Computed values

Compound, Space group, System, Theory, Remark, Result, observed
In2Ga2SSe3, -, free-standing 2D crystal, GGA-PBEsol, -, ΔHf -0.53 eV/atom, -
cubic AlF3, -, +3% strain applied along the [001] axis, GW (G0W0 from LDA), -, calculated VBM–CBM gap 12.20 eV, unstrained AlF3 (R-3c): band gap = 11.0 eV (approximate value)
Pb2ZrTiO6, No. 160, -, GGA-PBEsol, -, ΔHf -2.45 eV/atom, -
ZrTiN2, No. 10, -, GGA-PBE, -, ΔHf -1.70 eV/atom, -
MoO2, -, sheet, HSE, -, E_vac − E_VBM 7.34 eV, -
Cu2GaAlO4, No. 164, +2% axial strain along [0001] at fixed cross-section, GGA-PBEsol, -, CBM effective mass 0.52 m_e, -
SrCaNb2O6, No. 121, -, SevenNet-0 (machine-learned potential), without LO-TO splitting, highest optical phonon frequency at Γ 694 1/cm, -
LiInO2, No. 194, under 4 GPa pressure, PBE0@PBE, -, calculated direct band gap 4.077 eV, -
Ti2Mo2CN, No. 119, under 6 GPa pressure, r²SCAN, -, volume 12.3 A^3/atom, -
rutile TiO2, P42/mnm, +2.25% biaxial strain in the (001) plane, DFT-LDA, -, volume 10.4 A^3/atom, unstrained TiO2 (P42/mnm): volume = 10.41 Å³/atom (diffraction)
HgSb3, No. 139, -, GGA-PBE, -, mean Fermi velocity ⟨vF⟩ 9.975 10⁵ m/s, -
Ge8SSe4Te3, Pm, "+4.5% uniaxial strain along [010], other dimensions held", rev-vdW-DF2, -, CBM effective mass 0.34 m_e, -
MoAs2, No. 12, +5.4% [001]/[010] shear strain, GGA-PBEsol, -, D(E) averaged from about 0.2 eV below to about 0.2 eV above EF 0.329 states/eV per atom; energy relative to the unstrained structure 11.65 meV/atom; stress in shear 4.097 GPa, -
MnVN2Br2, No. 187, ε_biax = +1.5% in the (0001) plane, rev-vdW-DF2, -, volume 17.5 A^3/atom, -
ZrV2N3, No. 71, -, GGA-PBEsol, -, crystal density 6.739 g/cm3; average nearest-neighbor distance 2.055 Å; a 2.986 Å; lattice parameter b 4.283 Å; lattice constant c 9.058 Å; V-site bond length averaged over the 6 nearest neighbours 2.107 Å, -
VOBr, -, free-standing 2D crystal, GGA-PBE, -, work function φ 4.96 eV, -
ScNiSn, No. 62, -, GGA-PBE, -, ΔHf -0.63 eV/atom, -
PbZnSSe, No. 156, +1.5% strain applied along the [1-100] axis, vdW-DF2, -, calculated direct band gap 0.338 eV, -
vacancy-ordered double perovskite Rb2SnCl6, Fm-3m, -, r²SCAN, -, calculated direct band gap 2.979 eV, "optical gap = 4.42 eV (powder, diffuse reflectance)"
SrCd2S3, No. 65, -, WC, -, ΔHf -0.93 eV/atom, -
MgCdSn2O6, No. 146, -, PBE+D3(BJ), doubtful: it includes the strain energy of another functional's geometry, ΔHf -1.74 eV/atom, -
CSi5, Imm2, -, GGA-PBEsol, -, calculated VBM–CBM gap 0.00 eV, -
HgCl2, -, free-standing 2D crystal, DFT-LDA, -, E_vac − E_VBM 7.57 eV, -
BiSbS3, Cm, -, r2SCAN+D3(BJ), -, calculated VBM–CBM gap 0.92 eV, -